gallium aluminum nitride (GaAl₂N₃) [Immm, No. 71], -0.8% uniaxial strain along [100] by DFT (PBEsol) => volume per atom 8.6 A^3/atom
Y2GeSiO7 [Cm], +1% biaxial strain in the (001) plane by WC (remark: doubtful) => hole effective mass (harmonic mean over directions) 2.696 m_e
chalcopyrite CuInSe2 [I-42d], -0.75% biaxial strain in the (001) plane by DFT (PBEsol) => volume per atom 24.0 A^3/atom [experiment: unstrained CuInSe2 (I-42d): volume 24.30 Å³/atom (293 K, diffraction)]
B2 YZn, +1% biaxial strain in the (111) plane by DFT (PBE) => volume per atom 23.3 A^3/atom [experiment: unstrained YZn (Pm-3m): volume 22.90 Å³/atom (diffraction)]
Cu₂SnGeO₆ [R3, No. 146] by MACE-MPA-0 (machine-learned potential) => GH 50.54 GPa, Young's modulus E in the Hill approximation 138.4 GPa, elastic constant C11 260.5 GPa, elastic constant C12 154.0 GPa, elastic constant C13 126.8 GPa, elastic constant C33 253.8 GPa
Fe5Co6Pt [Pmmm] by EAM (force field) => volume per atom 11.4 A^3/atom
bismuth sulfide (Bi₂S₃), free-standing 2D crystal, +2.4% biaxial strain in its plane by DFT (PBEsol) => ⟨dNN⟩ 2.784 Å, vertical distance between the top and bottom atoms 6.410 Å, shortest S–X distance (X in the first shell) 2.736 Å, first-shell S bond distance (max.) 2.975 Å
SnGeS₂ [R3̄m, No. 166] by SCAN (remark: doubtful: it includes the strain energy of another functional's geometry) => formation enthalpy -0.29 eV/atom
zinc-blende SiC by GW (G0W0@PBE) => computed direct gap Eg,dir 5.623 eV [experiment: smallest direct gap 6.0 eV (cubic, 300 K)]
palladium cadmium arsenide (Pd₅CdAs) [P4/mmm, No. 123], -1.5% uniaxial strain along [001] by DFT (PBE) => a-axis lattice constant 4.072 Å, c 6.981 Å, ρ_calc 10.32 g/cm3, ⟨dNN⟩ 2.613 Å, shortest Pd–X distance (X in the first shell) 2.510 Å, first-shell Pd bond distance (max.) 2.879 Å [experiment: unstrained Pd5CdAs (P4/mmm): a = 3.976, c = 6.987 Å (powder XRD)]
SnSi₄Ge₁₁ [Pm, No. 6] by r2SCAN meta-GGA => a-axis lattice constant 6.918 Å, cell parameter along the b axis 4.002 Å, c 13.14 Å, ρ_calc 4.702 g/cm3, ⟨dNN⟩ 2.418 Å, lattice angle β of the conventional cell 90.08 °
MnPdCo₂ intermetallic [P4mm, No. 99], -0.75% uniaxial strain along [001] by DFT (PBE) => volume per atom 12.7 A^3/atom
Ba2LaSbO6 [R-3], +2% biaxial strain in the (0001) plane by DFT (PBE) (remark: doubtful) => hole effective mass (harmonic mean over directions) 6.660 m_e
SnSi3C2Ge2 [Cm] by PET-OMat-S (machine-learned potential) (remark: without LO-TO splitting) => ω_max(Γ) 745 cm^-1
gold gallium telluride (AuGaTe₂) [I4/mcm, No. 140] by DFT-LDA => N(E) within ~0.4 eV of EF 0.293 states/eV per atom
potassium sodium hydride (KNaH₂) [P4/mmm, No. 123], +4.5% shear strain between [110] and [001] by PET-OMat-S (machine-learned potential) => lowest zone-center optical phonon frequency (negative if imaginary) -132.7 cm^-1